HSE06 hybrid DFT run on Nb2RuB2 (#128) finished: magnetic moment = 0.00 μ_B/atom
r2SCAN meta-GGA run on orthorhombic GdTiO3 finished: magnetic moment = 1.20 μ_B/atom [experimental value: saturation moment per atom = 1.2 μB (single crystal, magnetometry)]
r2SCAN meta-GGA run on Sc3Pt4Zn (#123) finished: magnetic moment = 0.00 μ_B/atom
DFT (PBEsol) run on LiNbB4 (#71) finished: magnetic moment = 0.00 μ_B/atom
PBE0 run on CsReO4 (#88) finished: magnetic moment = 0.00 μ_B/atom
r2SCAN meta-GGA run on orthorhombic perovskite CaVO3 finished: magnetic moment = 0.20 μ_B/atom
LAK run on K2LiVSi2 (#115) (remark: the magnetic order is undecided) finished: magnetic moment = 0.00 μ_B/atom
r2SCAN+U run on NiPtO4 (#91) finished: magnetic moment = 0.00 μ_B/atom
r2SCAN+U run on NaAgCo2O4 (P-3m1) finished: magnetic moment = 0.00 μ_B/atom
r2SCAN meta-GGA run on Lu4GeAs3 (#221) finished: magnetic moment = 0.00 μ_B/atom
r2SCAN+rVV10 run on PHF4 (#19) finished: magnetic moment = 0.00 μ_B/atom
vdW-DF3-opt2 run on Nb4CN2S2 (P-3m1) finished: magnetic moment = 0.00 μ_B/atom
r2SCAN meta-GGA run on Mg2Cu3Zn (#194) finished: magnetic moment = 0.00 μ_B/atom
r2SCAN meta-GGA run on PdB5P7O26 (#3) finished: magnetic moment = 0.00 μ_B/atom
HSE06 hybrid DFT run on ZnAlReN4 (#82) finished: magnetic moment = 0.00 μ_B/atom
r2SCAN+rVV10 run on NaVMoO6 (#1) finished: magnetic moment = 0.00 μ_B/atom
r2SCAN meta-GGA run on CdGa2SiP4 (#111) finished: magnetic moment = 0.00 μ_B/atom
r2SCAN meta-GGA run on Pb3In2S6 (#12) finished: magnetic moment = 0.00 μ_B/atom
r2SCAN meta-GGA run on La2YCu2O4Se2 (#139) finished: magnetic moment = 0.00 μ_B/atom
r2SCAN+rVV10 run on Sn3GeSe8 (#164) finished: magnetic moment = 0.00 μ_B/atom
r2SCAN meta-GGA run on Tc3O8 (#123) (remark: the magnetic order is undecided) finished: magnetic moment = 0.00 μ_B/atom
HSE06 hybrid DFT run on Mg6HfS8 (Fm-3m) finished: magnetic moment = 0.00 μ_B/atom
r2SCAN meta-GGA run on CuPb2 (#136) finished: magnetic moment = 0.00 μ_B/atom
r2SCAN+rVV10 run on Cs2ZnGeTe4 (C2/c) finished: magnetic moment = 0.00 μ_B/atom